* La2CrO6 (space group C2/c): HSE06 calculated direct gap Eg^dir 3.30 eV [lab value: band gap 2.39 eV (powder, diffuse reflectance absorption edge)]
* Ba3Hf2O7 (space group I4/mmm): PBE0 cell volume per atom 15.8 Å3/atom
* Mg4VO5 (space group C2/m, No. 12), temperature: 300: Boltzmann equation in r2SCAN+U (remark: without scattering by spins) smallest principal value of the lattice thermal conductivity tensor at 300 K from the Boltzmann transport equation with r²SCAN+U 21.41 W m-1 K-1
* AgCuHgSiS4 (space group Pc, No. 7), (0 1 0) surface plane: r2SCAN+rVV10 surface energy per unit area 0.36 J/m^2
* Sr4V2O9 (space group P-3c1, No. 165): r2SCAN cell volume per atom 14.2 Å3/atom
* Sc3ZrN3 (space group C2/m): r2SCAN shear elastic modulus 116 GPa, elastic modulus 284 GPa
* HfMoN2 (space group Pnma, No. 62), (0 1 1) surface plane: r2SCAN surface energy per unit area 2.17 J/m^2
* ScZr3N4 (space group R-3m, No. 166), spin-orbit: if heavy: linear response in r2SCAN electron-phonon coupling constant λ 0.71
* ordered GaSb0.5P0.5 (space group I-42d, No. 122), (1 0 2) surface plane: r2SCAN surface energy per unit area 0.69 J/m^2
* Li2CaSiO4 (space group I-42m, No. 121): r2SCAN+rVV10 cell volume per atom 10.1 Å3/atom [lab value: volume 10.33 Å³/atom (diffraction)]
* Heusler ScPd2Al: r2SCAN formation enthalpy -0.96 eV per atom
* cubic BaSnO3 (space group Pm-3m, No. 221): HSE06 lattice thermal conductivity along the most conductive direction at 300 K from the Boltzmann transport equation with HSE06 7.95 W m-1 K-1